1. Zr4TaS10 in C2/m, 2D sheet, layer number N = 1: rVV10 work function Φ 5.44 eV
2. La6IrSn2 in P-62m, (10-10) surface, 7.3 Å film: DFT (r2SCAN) work function Φ 2.61 eV
3. TaNbW2 in Fm-3m, (110) surface, 11.3 Å film: r²SCAN+SOC work function Φ 4.76 eV
4. RhNi3 in Pm-3m, (111)-oriented surface, 8.2 Å thick: hybrid DFT (HSE06) (remark: doubtful) work function Φ 4.25 eV
5. NiBiSe, thin film exposing the (001) face, t ≈ 9 Å, outermost Bi atoms replaced with Sb: DFT (r2SCAN) work function Φ 4.62 eV
6. LaPdGe2Si, (100) film, about 11 Å thick (on the ordered crystal's own axes): DFT-PBEsol work function Φ 3.98 eV
7. FeSi2 in Fm-3m, (110) surface, 7.6 Å film: DFT (r2SCAN) work function Φ 4.84 eV [experiment: FeSi2 (Cmce): work function 4.7 eV (film, ultraviolet photoelectron spectroscopy)]
8. Mg3La4Y in P4/mmm, (110)-oriented surface, 5.4 Å thick: HSEsol work function Φ 3.24 eV
9. Rh3Ni4, thin film exposing the (001) face, thickness ≈ 12 Å, indexed as {100} in the underlying cubic cell, Co substituted for the outermost Rh: DFT (LDA) work function Φ 5.02 eV
10. MgRhIn2 in Cmcm, (001)-oriented surface, 12.6 Å thick: DFT (r2SCAN) work function Φ 3.97 eV
11. TaMn2B4 in Immm, (010)-oriented surface, 7.8 Å thick: hybrid DFT (HSE06) (remark: doubtful) work function Φ 4.83 eV
12. Ba7Sr4Ca in P-3m1, (10-10)-oriented surface, 17.5 Å thick: r²SCAN+D3(BJ)-ATM work function Φ 2.35 eV